Within DFT (PBEsol), Sn2Sb2Te2Se3 (Cm) (remark: doubtful: differences from other cells or methods may come from unequal k-meshes, smearings or other settings) is found to have a Γ-point frequency of the computational cell's topmost phonon branch of 152.9 1/cm.
Within PET-OMat-S (machine-learned potential), Al2S2Se (I4_1md) is found to have a B0 of 28 GPa.
Within DFT (PBEsol), SrIrGe2 (R-3m) (at the lattice parameters of SrNiGe2) is found to have an electronic density of states near the Fermi level (within about 0.2 eV) of 0.457 states/eV per atom, a mean magnitude of the group velocity on the Fermi surface of 4.917 10⁵ m/s, a ħω_p (directional average) of 4.268 eV, a Drude ħω_p (ab-plane component) of 5.047 eV, an unscreened plasma frequency along c of 1.922 eV and a direction-averaged ρλ of 16.13 10⁻¹⁶ Ω m².
MgCdZn2O4 (I-4m2) (under biaxial strain of +3% in the (001) plane) was studied in DFT (r2SCAN), where its E_strain equals 11.65 meV atom⁻¹ and its mean in-plane stress σ∥ (positive = tensile) equals 5.584 GPa.
SrZrO2S (P4mm) was studied in DFT (PBEsol), where its B0 equals 94 GPa.
InAlSb2 (P3m1) (under biaxial strain of -1.5% in the (0001) plane) was studied in PET-OMat-S (machine-learned potential), where its atomic volume equals 33 A^3/atom.
Within MACE-MPA-0 (machine-learned potential), KAlSiO4 (I-4) is found to have a Voigt–Reuss–Hill shear modulus of 17.83 GPa, a modulus of elasticity (Hill average) of 48.21 GPa, a second-order elastic constant C11 of 118.3 GPa, a second-order elastic constant C12 of 7.57 GPa, a second-order elastic constant C13 of 37.05 GPa and a second-order elastic constant C33 of 89.17 GPa.
Within mBEEF, Ti6SnTe2 (P-62m) is found to have an E_form of -0.4 eV atom⁻¹.
RbK4CuO2Te (P4/mmm) (at the lattice parameters of RbK4CuO2Se) was studied in MGGAC, where its calculated Eg equals 1.5 eV.
Al3PAs2 (I-4m2) (+1.6% (110) biaxial strain, out-of-plane dimension fixed) was studied in DFT-LDA, where its E_strain equals 5.954 meV atom⁻¹ and its mean in-plane stress σ∥ (positive = tensile) equals 2.697 GPa.
MgLu2TiO6 (R-3) was studied in DFT (PBEsol) (remark: doubtful), where its average electron effective mass equals 2.13 m₀.
AlB3P2As2 (P3m1) (under biaxial strain of -2% in the (0001) plane) was studied in hybrid DFT (HSE06), where its softest optical mode frequency at q = 0 (negative if unstable) equals 67.27 1/cm.
Within DFT (PBEsol), γ-tellurium dioxide (P2_12_12_1) (uniaxial strain ∥ [100]: -2.4%) is found to have a calculated lowest direct bandgap of 3.015 eV. Experimentally, unstrained TeO2 (alpha-TeO2 (paratellurite), P41212) has a smallest direct gap of 3.79 eV (powder, diffuse reflectance spectroscopy).
Within vdW-DF-cx, CaIr2SiSn (I4mm) is found to have an atomic volume of 19 A^3/atom.
Within DFT-LDA, B2PAs (P-4m2) (+1.5% shear strain between [100] and [001]) is found to have a calculated Eg of 0.9 eV.
AlMo5 (Cmmm) was studied in hybrid DFT (HSE06), where its electronic density of states near the Fermi level (within about 0.2 eV) equals 0.685 states/eV per atom, its Voigt–Reuss–Hill shear modulus equals 108.5 GPa, its modulus of elasticity (Hill average) equals 283.7 GPa, its Poisson's ratio (Hill) equals 0.307, its speed of sound (longitudinal, polycrystalline) equals 6.516 km s⁻¹ and its transverse elastic wave velocity in the polycrystal equals 3.437 km s⁻¹.